Computed values

We ran PBE on tetragonal GaYN₂ (P4̄m2) (-1% biaxial strain in the (001) plane) and found that its electron effective mass m* is 0.22 m_0.
When cubic K₂S (Fm3̄m) is calculated with PBE+D3(BJ), the electron effective mass m* is 0.36 m_0.
When cubic perovskite CsCdBr3 (Pm-3m) is calculated with PW91, the electron effective mass m* is 0.14 m_0.
We ran PBEsol on hexagonal ordered Mg₀.₅Zn₀.₅O (P6̄m2) (-1% biaxial strain in the (0001) plane) and found that its electron effective mass m* is 0.24 m_0.
We ran GLLB-SC on tetragonal ZnSr₂N₂ (I4/mmm) and found that its electron effective mass m* is 0.43 m_0.
We ran LAK on tetragonal ordered Zr₀.₅Ti₀.₅NiSn (P4̄m2) and found that its electron effective mass m* is 0.70 m_0.
We ran LDA on cubic AgRb₃Cl₄ (Pm3̄m) and found that its electron effective mass m* is 0.36 m_0.
We ran PBE on tetragonal Bi₂O₂Se (I4/mmm) (+1.5% biaxial strain in the (001) plane) and found that its electron effective mass m* is 0.16 m_0. In experiments on unstrained Bi2O2Se (I4/mmm), the electron mass is 0.37 m_e (along c).
We ran PBE on cubic Tl₂SiF₆ (Fm3̄m) (on the lattice of K2SiF6) and found that its electron effective mass m* is 0.50 m_0.
We ran PBEsol on K3OI (Pm-3m) (at 2 GPa) and found that its electron effective mass m* is 0.31 m_0.
When CuAu-ordered Ga₀.₅Al₀.₅As (+0.8% uniaxial strain along [001]) is calculated with r2SCAN, the electron effective mass m* is 0.16 m_0.
When wurtzite ZnO (+2.4% biaxial strain in the (0001) plane) is calculated with WC, the electron effective mass m* is 0.13 m_0. In the lab, unstrained ZnO (P63mc) shows an electron mass of 0.24 m_e (298 K).